ZnTiO3 (R32); rigid-ion Morse (force field); energy per atom referenced to the R-3-ordered phase with 25% unlike pairs: -2.380 meV atom⁻¹
Sn6Se5S (P-62m), on the lattice of Pb6Se5S; r2SCAN; average nearest-neighbor distance: 3.061 angstrom; mean Sn-site bond distance (CN = 6): 3.091 angstrom
tetragonal Mg2SnSr2Se5 (I4mm); MACE-MPA-0 (machine-learned potential); wavenumber of the lowest-lying optical phonon at the Brillouin zone centre (negative if imaginary): -92.99 cm-1
NbIr2Co (Amm2); rMS-RPBEl (remark: doubtful: it includes the strain energy of another functional's geometry); relative energy E_rel (reference: Cmcm structure): 15.10 meV atom⁻¹
C4H5NO4Se (P-1); MACE-MPA-0+D3(BJ) (machine-learned potential) (remark: without LO-TO splitting); highest Γ-point phonon frequency: 3164 cm-1
rhombohedral Fe2YbO4 (R-3m); PBEsol+SOC (remark: 4f moments left out); DOS near E_F (about ±0.2 eV): 0.714 states/eV per atom; largest atomic spin magnetic moment: 3.384 μB; maximum magnitude of the site-projected orbital moment: 0.075 μB
tetragonal Cu2BaO2 (I4_1/amd); SevenNet-l3i5 (machine-learned potential); cell volume per atom: 17.0 Å³/atom [measured: volume = 16.48 Å³/atom (diffraction)]
PtNi7 (P-6m2), +1.5% uniaxial strain along [11-20]; SevenNet-0 (machine-learned potential); cell volume per atom: 11.5 Å³/atom
rhombohedral Al4CdSb4Se (R3m); HSE06; cell volume per atom: 29.3 Å³/atom
tetragonal SiO2 (I4_1/amd); BKS (force field); relative energy E_rel (reference: Pa-3 structure): -508.0 meV atom⁻¹
Sr4PBiS (I4mm), at 3 GPa; r2SCAN (remark: doubtful); electron effective mass m*: 0.32 mₑ
Y4InGaN2 (P-6m2); PBEsol; stiffness matrix element C33: 167.8 GPa; stiffness matrix element C44: 52.53 GPa; isotropic Poisson ratio (VRH): 0.256; polycrystalline longitudinal sound velocity: 5.280 km s⁻¹; isotropic aggregate V_S: 3.023 km s⁻¹; θ_D^el: 368.8 K
triclinic C7H6N4Te (P-1); rVV10; calculated E_g^dir: 1.512 eV
scheelite-type ZrGeO4, +2.25% [100]/[001] shear strain; PBEsol (remark: doubtful); direction-averaged hole mass m_h (harmonic mean): 1.429 mₑ
tetragonal PbGe3 (I-42d); PET-OMat-S (machine-learned potential); cell volume per atom: 28.3 Å³/atom
triclinic C28H12F4N4O2S2 (P-1), under an applied pressure of 1 GPa; rVV10; cell volume per atom: 10.4 Å³/atom [measured: C28H12F4N4O2S2 (P-1) at ambient pressure: volume = 11.58 Å³/atom (298 K, diffraction)]